Simulation summary

rhombohedral InCdScO4 in R3m, #160, at 7.5 gigapascals by HSE06 hybrid DFT -> calculated direct gap Eg,dir 2.882 eV
chalcopyrite MgSiP2 in I-42d, -0.8% uniaxial strain along [001] by HSE06@PBE -> calculated direct gap Eg,dir 1.886 eV [observed: unstrained MgSiP2 (chalcopyrite, I-42d): band gap 2.34 eV (UV-vis-NIR transmittance)]
orthorhombic Cd5SSe3Te in Imm2, #44 by r²SCAN+rVV10 -> calculated direct gap Eg,dir 0.901 eV
monoclinic WSSe in Pm, #6 by DFT (PBEsol) -> calculated direct gap Eg,dir 1.119 eV [observed: WSSe (alloy, P63/mmc): optical gap 1.77 eV (1 layer, micro-photoluminescence peak)]
LiHV2O6 in R3, at 1.5 GPa by DFT (PBEsol) -> calculated direct gap Eg,dir 2.317 eV
orthorhombic AuAgS in Cmcm, #63, +1.5% biaxial strain parallel to (001) by PBE0@PBE -> calculated direct gap Eg,dir 1.943 eV
cubic SnBr4 in P-43m, #215 by r²SCAN+rVV10 -> calculated direct gap Eg,dir 2.243 eV
tetragonal Zr2PbBaO6 in P4/mmm, #123 by HSE06 hybrid DFT -> calculated direct gap Eg,dir 4.747 eV
trigonal Ga2TeSe in P3m1, #156 by revPBE+D3(BJ) -> calculated direct gap Eg,dir 0.224 eV [observed: GaTe0.5Se0.5 (alloy, monoclinic, C2/m): band gap 1.8 eV (nanostructure, photoluminescence)]
orthorhombic Al2YN3 in Immm, #71 by DFT (PBE) -> calculated direct gap Eg,dir 1.939 eV
B1 InN by revPBE (remark: doubtful: the gap is so narrow that the bands may be crossed or inverted) -> calculated direct gap Eg,dir 0.894 eV [observed: InN (P63mc): band gap 0.69 eV]
zinc-blende InP in F-43m, #216, -0.5% biaxial strain parallel to (001) by HSE06 hybrid DFT -> calculated direct gap Eg,dir 1.060 eV [observed: unstrained InP (cubic (-43m), F-43m): band gap 1.35 eV]
argutite (GeO2), at 2.5 gigapascals by HSE06 hybrid DFT -> calculated direct gap Eg,dir 3.680 eV [observed: GeO2 (rutile, P42/mnm) at ambient pressure: optical gap 5.35 eV (direct-allowed transition)]
tetragonal PdLi2H4 in I4/mmm, #139, +1.5% biaxial strain parallel to (001) by DFT (PBEsol) -> calculated direct gap Eg,dir 1.978 eV
rhombohedral Al2Zn3S6 in R3, #146 by LAK -> calculated direct gap Eg,dir 3.641 eV
chalcopyrite CuBSe2 in I-42d by DFT (PBE) -> calculated direct gap Eg,dir 1.455 eV
cubic BaTiO3 in Pm-3m, +3% biaxial strain in the (110) plane by GW (G0W0 from PBE) -> calculated direct gap Eg,dir 2.783 eV [observed: unstrained BaTiO3 (Pm-3m): band gap 3.41 eV (thermal gap from high-temperature equilibrium conductivity (above 600 C), conductivity minimum vs PO2)]
Sc2InN3 in P-3m1 by DFT-LDA -> calculated direct gap Eg,dir 0.978 eV
orthorhombic TiSiO4 in Cmmm, #65 by r2SCAN meta-GGA -> calculated direct gap Eg,dir 1.494 eV
monoclinic GeSi3O8 in C2, #5, -2% biaxial strain parallel to (100) by DFT (PBE) -> calculated direct gap Eg,dir 5.021 eV
rhombohedral AsSbI6 in R3, #146 by vdW-DF-cx -> calculated direct gap Eg,dir 1.869 eV
orthorhombic Ti2HfSr3O9 in Cmmm, #65, +2% biaxial strain parallel to (001) by DFT (PBEsol) -> calculated direct gap Eg,dir 2.405 eV
orthorhombic TaLiO3 in Pnma, #62 by DFT (PBE) -> calculated direct gap Eg,dir 2.693 eV [observed: TaLiO3 (R3c): smallest direct gap 4.9 eV (298 K)]
monoclinic HfGe2Si3N8 in Pm, #6 by HSE06@PBE -> calculated direct gap Eg,dir 4.031 eV
orthorhombic MnSiN2 in Pna21, #33 by RPBE -> calculated direct gap Eg,dir 1.750 eV
cubic SnGeO4 in F-43m, #216 by HSE06 hybrid DFT -> calculated direct gap Eg,dir 3.627 eV
trigonal NaK3S2O8 in P-3m1, #164, at 10 gigapascals by PBE0@PBE -> calculated direct gap Eg,dir 9.407 eV
tetragonal Al2GaInSb4 in P-4m2, #115 by r²SCAN+rVV10 -> calculated direct gap Eg,dir 0.676 eV
Cu2InAlO4 in P2/m by PBE0 -> calculated direct gap Eg,dir 3.409 eV
tetragonal HfZrPbBaO6 in I-4, #82 by DFT-LDA -> calculated direct gap Eg,dir 3.398 eV
AgLiS in Cmcm by HSE06@PBE -> calculated direct gap Eg,dir 2.736 eV
monoclinic GaCoNa2O4 in C2/m, #12, ε_[010] = +2.4%, uniaxial by HSE03 -> calculated direct gap Eg,dir 4.140 eV